Calculated properties

Crystal  Symmetry  Method  Remark  Volume [Å³/atom]  experimental value
CuPt-ordered Ga2PAs  R3m, #160  GGA-PBE  -  22.6  -
graphite (carbon)  P6_3/mmc, #194  r2SCAN+rVV10  -  8.7  volume 8.82 Å³/atom (diffraction)
ThAl3 intermetallic  P6_3/mmc, #194  MACE-MPA-0 (machine-learned potential)  -  21.0  -
SnSi2O6  C222, #21  r2SCAN meta-GGA  -  16.1  -
Ge4STe2Se  Pm  rVV10  -  27.1  -
SnPbPCl  P2/m, #10  PET-OMAD-S (machine-learned potential)  -  26.1  -
Ga4Se3S  Cm, #8  rVV10  -  24.8  -
Ba2Ca2Hf3TiO12  P-4  DFT-LDA  -  12.8  -
Co4HfZrSi4  Cmmm  revPBE  -  13.7  -
lead tin selenide Pb4SnSe5  I4/mmm, #139  PET-OMAD-S (machine-learned potential)  -  28.0  -
Hf2VCN2  Imm2, #44  GGA-PBEsol  not the ground state; doubtful  10.8  -
Ru2TeSe3  P2_1, #4  GGA-PBEsol  -  18.4  -